Calculated properties

Crystal  Symmetry  Theory  Remark  Result  expt.
CaSc2Se4  Cmcm  DFT-r2SCAN  -  ∂Eg/∂p -45.6 meV/GPa; calculated dE_g/d ln V 2.96 eV; calculated volume deformation potential of the minimum direct band gap 1.88 eV; bulk modulus of elasticity 65.0 GPa  -
Ca2MnN3  P-1  DFT-r2SCAN  -  ∂Eg/∂p -6.2 meV/GPa; calculated dE_g/d ln V 0.64 eV; calculated volume deformation potential of the minimum direct band gap 0.54 eV; slope of ln(magnetic moment) vs. ln(volume) 1.00; bulk modulus of elasticity 103 GPa  -
SnAs4Te7  P-3m1  r2SCAN+rVV10  -  ∂Eg/∂p -104 meV/GPa; calculated dE_g/d ln V 3.18 eV; calculated volume deformation potential of the minimum direct band gap 3.76 eV; bulk modulus of elasticity 30.5 GPa  -
PbFCl-type SrBrF  -  DFT-r2SCAN  -  ∂Eg/∂p -63.7 meV/GPa; calculated dE_g/d ln V 2.56 eV; calculated volume deformation potential of the minimum direct band gap 2.56 eV; bulk modulus of elasticity 40.2 GPa  bulk modulus 51 GPa
double perovskite Ba2MnWO6  Fm-3m  r2SCAN+U  -  ∂Eg/∂p -53.0 meV/GPa; calculated dE_g/d ln V 7.16 eV; calculated volume deformation potential of the minimum direct band gap 7.16 eV; slope of ln(magnetic moment) vs. ln(volume) 0.10; bulk modulus of elasticity 135 GPa  -
MoCl3  P-31c  r2SCAN+U+rVV10  -  ∂Eg/∂p -44.1 meV/GPa; calculated dE_g/d ln V 0.80 eV; calculated volume deformation potential of the minimum direct band gap 0.42 eV; slope of ln(magnetic moment) vs. ln(volume) 0.08; bulk modulus of elasticity 18.1 GPa  -
CaPdO3  Cmcm  DFT-r2SCAN  -  ∂Eg/∂p 7.9 meV/GPa; calculated dE_g/d ln V -1.26 eV; calculated volume deformation potential of the minimum direct band gap -1.69 eV; bulk modulus of elasticity 160 GPa  -
Sr2CuO2(CO3)  I4/m  DFT-r2SCAN  -  ∂Eg/∂p 6.8 meV/GPa; calculated dE_g/d ln V -0.65 eV; calculated volume deformation potential of the minimum direct band gap -0.70 eV; slope of ln(magnetic moment) vs. ln(volume) 0.12; bulk modulus of elasticity 95.1 GPa  -
NaBH4  Pnma  DFT-r2SCAN  -  ∂Eg/∂p -58.3 meV/GPa; calculated dE_g/d ln V 1.27 eV; calculated volume deformation potential of the minimum direct band gap 1.27 eV; bulk modulus of elasticity 21.8 GPa  NaBH4 (Fm-3m): bulk modulus 15 GPa
PrZr3F15  R3m  DFT-r2SCAN  4f levels left out  ∂Eg/∂p 65.5 meV/GPa; calculated dE_g/d ln V -5.35 eV; calculated volume deformation potential of the minimum direct band gap -5.12 eV; bulk modulus of elasticity 81.7 GPa  -
half-Heusler ZrIrAs  F-43m  DFT-r2SCAN  -  ∂Eg/∂p 47.9 meV/GPa; calculated dE_g/d ln V -8.13 eV; calculated volume deformation potential of the minimum direct band gap -8.13 eV; bulk modulus of elasticity 170 GPa  -
C20H24CuN18O8  P-1  r2SCAN+rVV10  -  ∂Eg/∂p 9.1 meV/GPa; calculated dE_g/d ln V -0.17 eV; calculated volume deformation potential of the minimum direct band gap -0.21 eV; bulk modulus of elasticity 18.5 GPa  -